Computed values

| Crystal | Space group | Case | Functional | Remark | Result | expt. |
|---|---|---|---|---|---|---|
| Fe3Ge | Pm-3m | - | DFT (LDA) | - | volume 11 Å³ per atom | Fe3Ge (P63/mmc): volume = 12.21 Å³/atom (diffraction) |
| MnO2Rb | P1 | - | DFT-r2SCAN | - | largest spin moment on one atom 3.670 μB | - |
| GaNV2 MAX phase | - | +1% [0001] uniaxial strain | CHGNet 0.3.0 (machine-learned potential) | - | volume 12 Å³ per atom | - |
| Ge5N8Si | Pm | at 10 GPa | DFT-PBE | - | mean electron mass 0.30 electron masses | - |
| PbSi9 | I-4 | - | PET-OMat-S (machine-learned potential) | - | energy of formation 0.1 eV per atom | - |
| BaF4Zn | Cmc21 | -0.5% [100] uniaxial strain | HSE06@PBE | - | calculated smallest direct gap 7.177 eV | - |
| BiNaP2Se6 | P21 | - | HSE06@PBE | - | calculated smallest direct gap 2.594 eV | - |
| MgO3Zn2 | P-3m1 | at 12 GPa | DFT-PBE | - | change in volume -6.265 % | - |
| O6Pb2TiZr | P4/mmm | - | DFT-PBEsol | doubtful: the differences between the cells may be largely numerical noise or rounding | hole mass (harmonic mean over directions) 0.427 m_e | - |
| Cd2Ag3In3 | P-6m2 | - | PET-MAD-S 1.6 (machine-learned potential) | - | shear modulus (Hill average) 15.41 GPa; Young's modulus (Hill average) 42.59 GPa; elastic constant C11 74.22 GPa; elastic constant C12 54.11 GPa; elastic constant C13 47.26 GPa; elastic constant C33 99.63 GPa | - |
| hexagonal close-packed Pd | - | - | DFT-r2SCAN | - | density of states within about 0.2 eV of the Fermi level 2.200 states/eV per atom; mean Fermi velocity 2.585 10⁵ m/s; shear modulus (Hill average) 30.27 GPa; Young's modulus (Hill average) 86.08 GPa; elastic constant C11 236.9 GPa; elastic constant C12 194.0 GPa | Pd (Fm-3m): shear modulus = 43 GPa (polycrystal), Young's modulus = 112 GPa (in tension) |
| MoO6W | P4/mmm | - | DFT-PBE | - | lattice constant a 5.412 Å; lattice constant c 3.827 Å; density 5.568 g/cm³; mean distance to the nearest neighbour 1.910 Å; shortest distance from W to its first shell of neighbours 1.913 Å; longest distance from W to its first shell of neighbours 1.918 Å | - |